Calculated properties

| Formula | Symmetry | Functional | Remark | Result | observed |
|---|---|---|---|---|---|
| rutile WO2 | P42/mnm | PBE | - | density of states within about 0.2 eV of the Fermi energy 0.264 states/eV per atom | - |
| zinc monoselenide | - | MACE-MPA-0 (machine-learned potential) | without LO-TO splitting | maximum zone-center phonon frequency (no LO-TO splitting) 191 1/cm | highest zone-centre phonon 205 cm⁻¹ (zinc blende, powder, 300 K, Raman scattering) |